Simulation summary

* GaInCu2O4 [P-3m1, trigonal], +1.5% uniaxial strain along [0001]: HSE06+D3(BJ) calculated minimum vertical band gap 2.908 eV
* Ti2BaSrO6 [Fm-3m, cubic]: HSE calculated minimum vertical band gap 3.266 eV [experiment: Ti2BaSrO6 (alloy, Pm-3m): smallest direct gap 3.96 eV (film, optical transmittance)]
* ZnCdTeSe [R3m, rhombohedral], +3.6% shear strain between [1-100] and [0001]: PBE+D3(BJ) calculated minimum vertical band gap 0.750 eV
* γ-Si3N4, +1.6% biaxial strain in the (110) plane: GGA-PBEsol calculated minimum vertical band gap 2.960 eV [experiment: unstrained Si3N4 (γ, spinel, Fd-3m): band gap 5.05 eV]
* SrC2N2Te2 [C2/c, monoclinic]: HSE06@PBE calculated minimum vertical band gap 3.299 eV
* Li2TaNbO6 [R-3], -3% uniaxial strain along [11-20]: HSE06@PBE calculated minimum vertical band gap 4.849 eV
* Zr2HfGeO8 [Pmm2, orthorhombic]: SCAN calculated minimum vertical band gap 1.512 eV
* MgZnO2 [P3m1]: r²SCAN calculated minimum vertical band gap 2.042 eV [experiment: MgZnO2 (alloy, P63mc): band gap 4.5 eV (film)]